Calculated properties

At the PET-MAD-S 1.6 (machine-learned potential) level, tetragonal ScZnAsO [P4/nmm, #129] (remark: without LO-TO splitting) shows a highest optical phonon frequency at Γ of 531 1/cm. According to r2SCAN, orthorhombic GaAl$_2$B$_2$P$_5$ [Imm2, #44] has a calculated minimum direct energy gap of 0.666 eV. According to optB86b-vdW, Cs2Au6Se3S [Cm] has a calculated VBM–CBM gap of 1.59 eV. At the SG4 level, trigonal HgZn$_3$S$_2$Te$_2$ [P3m1, #156] shows a bulk modulus K of 54 GPa. According to LDA, Sc2CH2 [P-3m1] has a lowest ω$_{opt}$(Γ) (< 0 if imaginary) of 226.7 1/cm. According to AM05, rhombohedral LaFeO3 [R-3c] (+2.4% biaxial strain in the (0001) plane, other dimensions held) has a DOS near E$_F$ (about ±0.2 eV) of 0.562 states/eV per atom, a near-E$_F$ spin polarization of -52.72 % and a maximum site-projected spin moment of 3.389 Bohr magnetons. When unstrained LaFeO3 (orthorhombic perovskite, Pnma) is measured, the ordered moment is 4.6 μB (for Fe). According to WC, Sr2AsBr [No. 166] has a harmonic mean of the directional hole effective masses of 0.541 m_0, a G$_{Hill}$ of 19.97 GPa, an E$_{VRH}$ of 49.72 GPa, an elastic tensor component C$_{11}$ of 65.30 GPa and an elastic tensor component C$_{12}$ of 19.27 GPa. According to r2SCAN, KZn2BO3Cl2 [#155] (+1.5% equibiaxial strain in (0001), other strain components zero) has a total energy per atom referenced to zero strain of 3.858 meV/atom and an average in-plane normal stress (+ tensile, − compressive) of 1.946 GPa. According to DSH, MgCd2S2Te [P3m1] has a calculated VBM–CBM gap of 1.47 eV. According to SevenNet-l3i5 (machine-learned potential), orthorhombic Ba$_2$PtO$_4$ [Pbam, #55] has a ΔE$_f$ of -1.67 eV/atom. At the HSE06 level, K2LiSb [F-43m] shows a calculated VBM–CBM gap of 1.66 eV. According to SCAN, Pt3Cd [Pm-3m] (remark: doubtful) has an avg. Fermi velocity v$_F$ of 4.218 10⁵ m/s.